First-principles data

* Pb₂Se₃ (C2/c, no. 15): PET-OMat-S (machine-learned potential) (remark: doubtful: it relaxed to a cell whose proportions differ from the given one's by over 8%) enthalpy of formation -0.37 eV per atom
* Pd₃TeSSe₄ (P3m1, no. 156): DFT-HSE06 (remark: doubtful: it includes the strain energy of another functional's geometry) enthalpy of formation -0.27 eV per atom
* C₁₀H₁₀Cl₆IN₂P (C2/m, no. 12): rVV10 enthalpy of formation -0.26 eV per atom
* AgGe₂As₃ (Imm2, no. 44): DFT-r2SCAN enthalpy of formation 0.01 eV per atom
* CaTiGe₂O₇ (C2, no. 5): vdW-DF-C09 (remark: doubtful: it includes the strain energy of another functional's geometry) enthalpy of formation -2.46 eV per atom
* Ru₅RhPt₂ (P3m1, no. 156): DFT-r2SCAN enthalpy of formation 0.00 eV per atom
* Pt₄Ni₃PdAu₄Ga₄ (I4mm, no. 107): DFT-PBEsol enthalpy of formation -0.32 eV per atom
* CsPo (P6₃/mmc, no. 194): DFT-HSE06 (remark: doubtful: it includes the strain energy of another functional's geometry) enthalpy of formation -0.87 eV per atom
* HfSb (Cmcm, no. 63): DFT-r2SCAN enthalpy of formation -0.62 eV per atom
* Pd2CuSn (Pmma): PET-MAD-S 1.6 (machine-learned potential) enthalpy of formation -0.33 eV per atom
* ZrPd₅Ag₂ (I4/mmm, no. 139): LAK enthalpy of formation -0.43 eV per atom
* Ag₂CdGeS₃Te (P1, no. 1): DFT-r2SCAN enthalpy of formation -0.36 eV per atom
* TaNbPd (P4/nmm): DFT-r2SCAN enthalpy of formation -0.27 eV per atom
* PbGe₂SSe₂ (P3m1, no. 156): mBEEF (remark: doubtful: it includes the strain energy of another functional's geometry) enthalpy of formation -0.20 eV per atom
* Ag₃Sn (P6₃/mmc, no. 194): MACE-MPA-0 (machine-learned potential) enthalpy of formation -0.02 eV per atom [lab value: Ag3Sn (Pmmn): formation enthalpy -18.76 kJ/mol (298.15 K, solid-state EMF at 327-427 K)]
* Ni₂Cu₄SnBi₇ (Pm, no. 6): mBEEF (remark: doubtful: it includes the strain energy of another functional's geometry) enthalpy of formation 0.06 eV per atom
* Mn₃Fe₃Co₂Pt₂ (P4mm, no. 99): BEEF-vdW (remark: doubtful: it relaxed to a cell whose proportions differ from the given one's by over 8%) enthalpy of formation -0.08 eV per atom
* Mg₂Pt₉Ni (P4/mmm, no. 123): DFT-PBEsol enthalpy of formation -0.41 eV per atom
* TiWCSi (R3m, no. 160): DFT-r2SCAN enthalpy of formation -0.35 eV per atom
* MnGe₄Te₅ (I4, no. 79): N12 (remark: not the ground state) enthalpy of formation 0.00 eV per atom
* Fe₂CoPt₂Ni₃ (Pmmm, no. 47): DFT-PBEsol enthalpy of formation -0.15 eV per atom
* TaW₇ (P4/mmm, no. 123): DFT-PBEsol enthalpy of formation -0.06 eV per atom
* NbTi₂O₆ (P3̄1m, no. 162): DFT-r2SCAN enthalpy of formation -3.15 eV per atom
* ZnCd3SeTe3 (R3m): DFT-PBEsol enthalpy of formation -0.38 eV per atom
* Na₃P (Pm3̄m, no. 221): MACE-MPA-0 (machine-learned potential) enthalpy of formation -0.24 eV per atom [lab value: Na3P (Na3As type, P63/mmc): formation enthalpy -32 kcal/mol, or -0.347 eV/atom]
* Co₂AgPd (P2₁/m, no. 11): DFT-HSE06 (remark: doubtful: it includes the strain energy of another functional's geometry) enthalpy of formation -0.05 eV per atom
* AuIn₂SnBi (P3m1, no. 156): MACE-MPA-0 (machine-learned potential) enthalpy of formation -0.05 eV per atom
* Cs₂RbFeF₆ (I4/m, no. 87): DFT-PBEsol enthalpy of formation -2.63 eV per atom
* La2SbSe (Imma): DFT-PBEsol enthalpy of formation -1.63 eV per atom
* Au₇Cu (I4/mmm, no. 139): BEEF-vdW enthalpy of formation -0.01 eV per atom
* WSTe (P2/m, no. 10): DFT-HSE06 (remark: doubtful: it includes the strain energy of another functional's geometry) enthalpy of formation -0.21 eV per atom
* Ag2InGaO4 (P-3m1): r2SCAN+D4 enthalpy of formation -1.35 eV per atom